Calculated properties

- X2 phase Y2SiO5: HSE06+D3 (remark: of the electrons alone, at long wavelengths) refractive index 1.78, birefringence 0.0241; vs measured: refractive index = 1.785 (single crystal, at 633 nm, printed as n_xy)
- α-Bi2O2(SeO3): HSEsol (remark: of the electrons alone, at long wavelengths) refractive index 2.11, birefringence 0.116
- fergusonite LaNbO4: DFT-PBEsol (remark: of the electrons alone, at long wavelengths) refractive index 2.22, birefringence 0.120; vs measured: refractive index = 2.105 (at 589 nm, middle principal value)
- alpha-BiB3O6 (C2, monoclinic), on the r2SCAN structure: DFT-PBEsol (remark: on the structure from r²SCAN, of the electrons alone, at long wavelengths) refractive index 1.88, birefringence 0.196; vs measured: refractive index = 1.784 (single crystal, at 1064 nm, middle principal value, 298 K)
- B1 PbSe, on the r2SCAN+D4 structure: DFT-r2SCAN (remark: of the electrons alone, at long wavelengths) refractive index 4.17, birefringence 0.000; vs measured: refractive index = 4.74 (at 10420 nm)
- zinc-blende CuI, on the r2SCAN+rVV10 structure: r2SCAN+rVV10 with independent particles and r2SCAN+rVV10's gap (remark: at long wavelengths) refractive index 2.47, birefringence 0.000; vs measured: refractive index = 2.346 (at 589.3 nm)
- bixbyite Sc2O3: DFT-PBEsol (remark: of the electrons alone, at long wavelengths) refractive index 2.16, birefringence 0.000; vs measured: refractive index = 1.96 (polycrystal, at 1060 nm)
- Ga2 S4 Sr1 (Fddd, orthorhombic): RPBE (remark: of the electrons alone, at long wavelengths) refractive index 2.22, birefringence 0.253
- rutile MgF2, on the r2SCAN structure: r2SCAN with independent particles and G0W0's gap, at long wavelengths refractive index 1.33, birefringence 0.0108; vs measured: refractive index = 1.35 (infrared), size of the birefringence = 0.012 (single crystal, green light, optically positive)
- Y3Al5O12 garnet, on the r2SCAN structure: r2SCAN with independent particles and HSE06's gap, at long wavelengths refractive index 1.79, birefringence 0.000; vs measured: refractive index = 1.834 (garnet, single crystal, at 589 nm)
- rock-salt NiO: revPBE+D3 (remark: D3 may have made this false; of the electrons alone, at long wavelengths) refractive index 3.99, birefringence 0.000; vs measured: refractive index = 2.27 (bunsenite, rock-salt, at 671 nm), size of the birefringence = 0.003 (at 590 nm, thin layer, single antiferromagnetic domain below Néel temperature, optic axis [111], approximate)
- O3 Pr1 Sc1 (Pnma, orthorhombic): RPBE (remark: of the electrons alone, at long wavelengths) refractive index 2.21, birefringence 0.0605; vs measured: O3 Pr1 Sc1 (Pnma): refractive index = 2.15 (film, at 400 nm, ellipsometry)
- kotoite-type Mg3(BO3)2: revPBE+D3 (remark: of the electrons alone, at long wavelengths) refractive index 1.70, birefringence 0.0232; vs measured: refractive index = 1.653 (at 589 nm, middle principal value, optical mineralogy)
- Be3Al2Si6O18 beryl: revPBE+D3 (remark: of the electrons alone, at long wavelengths) refractive index 1.59, birefringence 0.00431; vs measured: refractive index = 1.575 (beryl, single crystal, at 589 nm, mean index, emerald variety), size of the birefringence = 0.003 (at 589 nm, optically negative, refractometer)
- NaCl-type NaI: DFT-PBEsol (remark: of the electrons alone, at long wavelengths) refractive index 1.86, birefringence 0.000; vs measured: refractive index = 1.7745 (at 589 nm, 298 K)
- spinel CdCr2S4 (Fd-3m, cubic), on the r2SCAN+D4 structure: DFT-HSE06 (remark: on the structure from r²SCAN+D4, of the electrons alone, at long wavelengths) refractive index 2.71, birefringence 0.000; vs measured: refractive index = 3.57 (spinel, at 633 nm, 298 K, ellipsometry)
- tetragonal KN3, on the r2SCAN structure: r2SCAN with independent particles and G0W0's gap, at 589 nm refractive index 1.64, birefringence 0.340; vs measured: size of the birefringence = 0.14 (at 589 nm, approximate value)
- Ba2 O7 Si2 Zn1 (C2/c, monoclinic): revPBE (remark: of the electrons alone, at long wavelengths) refractive index 1.76, birefringence 0.0268
- rock-salt AgCl, on the r2SCAN structure: r2SCAN with independent particles and G0W0's gap, at long wavelengths refractive index 2.03, birefringence 0.000; vs measured: refractive index = 2.071 (chlorargyrite, at 589 nm)
- α-Cr2O3: PBEsol+U (remark: of the electrons alone, at long wavelengths, on the crystal relaxed again in that, with a U of 2.8 eV on Cr) refractive index 2.58, birefringence 0.0697; vs measured: refractive index = 2.5 (at 589.3 nm, 293 K)
- BaY2CuO5 (Pnma): revPBE (remark: of the electrons alone, at long wavelengths) refractive index 2.46, birefringence 0.442
- K1 O3 Ta1 (Pm-3m, cubic), on the r2SCAN structure: r2SCAN with spin-orbit coupling, by independent particles and with the shift to HSE06's gap, at long wavelengths refractive index 2.11, birefringence 0.000; vs measured: refractive index = 2.24 (cubic perovskite, at 633 nm, 298 K)
- tetragonal ZrO2: r2SCANh (remark: of the electrons alone, at long wavelengths) refractive index 2.20, birefringence 0.117; vs measured: ZrO2 (baddeleyite, P21/c): size of the birefringence = 0.07 (single crystal, at 589 nm); ZrO2 (tetragonal, P42/nmc): refractive index = 2.05 (film, visible region, approximate)
- gamma-AgI: BLYP (remark: of the electrons alone, at long wavelengths) refractive index 2.21, birefringence 0.000; vs measured: refractive index = 2.22 (sphalerite, at 589 nm); AgI (iodyrite, P63mc): size of the birefringence = 0.01 (single crystal, at 589 nm)
- Eu1 O3 Ti1 (Pm-3m, cubic): HSE06+D3 (remark: of the electrons alone, at long wavelengths) refractive index 2.68, birefringence 0.000
- lime (CaO): revPBE+D3 (remark: of the electrons alone, at long wavelengths) refractive index 1.94, birefringence 0.000; vs measured: refractive index = 1.837 (lime, cubic, at 589 nm)
- Eu1 O4 W1 (I4_1/a, tetragonal): HSE06+D3 (remark: D3 may have made this false; of the electrons alone, at long wavelengths) refractive index 1.98, birefringence 0.0197
- orthorhombic LaGaO3 (Pnma): revPBE+D3 (remark: of the electrons alone, at long wavelengths) refractive index 2.24, birefringence 0.0321
- Ba1 Ho2 O5 Zn1 (Pnma, orthorhombic): revPBE (remark: of the electrons alone, at long wavelengths) refractive index 2.12, birefringence 0.0226
- Na2WO4 (Fd-3m), on the r2SCAN+rVV10 structure: DFT-r2SCAN (remark: of the electrons alone, at long wavelengths) refractive index 1.66, birefringence 0.000; vs measured: refractive index = 1.679 (powder, at 589 nm, grain immersion)
- cubic BaF2 (Fm-3m), on the r2SCAN structure: r2SCAN with independent particles and HSE06's gap, at 589 nm refractive index 1.51, birefringence 0.000; vs measured: refractive index = 1.45 (infrared window)
- CaNb2O6 (Pbcn), on the r2SCAN structure: r2SCAN with independent particles and r2SCAN's gap, at long wavelengths refractive index 2.20, birefringence 0.0802; vs measured: refractive index = 2.07 (along a, alpha index)